{"compound": "Cu-Au-Sn compound CuAuSn", "space_group": "I4/mmm, no. 139", "system": "biaxial ε∥ = +1%, (001) plane", "method": "r2SCAN", "strain normal to the (001) plane [%]": -1.143}
{"compound": "Pt3Au2Cu", "space_group": "P-3m1", "method": "HSE06", "density of states within about 0.2 eV of the Fermi level [states/eV per atom]": 0.348}
{"compound": "ordered NiGa₀.₅Al₀.₅", "space_group": "P4/mmm, no. 123", "method": "HSE06", "theoretical band gap [eV]": 0.0}
{"compound": "tantalum nickel phosphide (TaNiP)", "space_group": "P6₃/mmc, no. 194", "system": "in the HfNiP lattice", "method": "r2SCAN", "resistivity times mean free path, ρλ (along c) [10⁻¹⁶ Ω m²]": 36.02}
{"compound": "AlBGa₄N₆", "space_group": "R3, no. 146", "system": "at 8 gigapascals", "method": "mBEEF", "remark": "doubtful: the pseudopotential, basis or grid may have caused an error", "volume [Å³ per atom]": 10}
{"compound": "AlGaIn₂P₂Sb₂", "space_group": "Cm, no. 8", "system": "biaxial ε∥ = -0.8%, (010) plane", "method": "AM05", "theoretical smallest direct gap [eV]": 0.401}
{"compound": "Cu2In", "space_group": "C2/c", "system": "+2.4% biaxial strain in the (010) plane", "method": "HSE06", "theoretical band gap [eV]": 0.0}
{"compound": "ordered Mg₀.₅Hg₀.₅Se", "space_group": "P3m1, no. 156", "system": "in the MgHgS₂ lattice", "method": "HSE06", "theoretical smallest direct gap [eV]": 1.230}
{"compound": "Ge3Si", "space_group": "Pmma", "system": "-3% biaxial strain in the (010) plane", "method": "vdW-DF3-opt2", "volume [Å³ per atom]": 21}
{"compound": "beryllium zinc cadmium selenide (BeZnCd₂Se₄)", "space_group": "P4̄2m, no. 111", "method": "r2SCAN", "formation energy [eV per atom]": -0.8}
{"compound": "calcium gallium silicide (CaGa₂Si₂)", "space_group": "P6₃/mmc, no. 194", "method": "PBEsol", "bulk modulus [GPa]": 60}
{"compound": "O₃S", "space_group": "Pnma, no. 62", "experimental value": "O3S (phase not stated): density 2.29 g/cm³ (298 K)", "method": "PBEsol", "density [g/cm³]": 3.065, "mean distance to the nearest neighbour [Å]": 1.544, "lattice constant b [Å]": 6.508}
{"compound": "Li-Pd-Al compound LiPdAl₂", "space_group": "Fm3̄m, no. 225", "experimental value": "a = 6.046 Å (diffraction)", "method": "r2SCAN", "density [g/cm³]": 4.987, "mean distance to the nearest neighbour [Å]": 2.625, "lattice constant a [Å]": 6.063, "mean distance from the Pd site to its 8 nearest neighbours [Å]": 2.625}
{"compound": "Y2SbSe", "space_group": "R-3m", "system": "on the lattice of Sc2SbSe", "method": "HSE06", "theoretical band gap [eV]": 0.0}
{"compound": "Zr-Pd-Al compound ZrPdAl", "space_group": "P6₃/mmc, no. 194", "method": "r2SCAN", "formation energy [eV per atom]": -0.7}
{"compound": "BrH₃O", "space_group": "R3m, no. 160", "method": "rVV10", "remark": "doubtful: it relaxed to a cell whose proportions differ from the given one's by over 8%", "formation energy [eV per atom]": -0.9}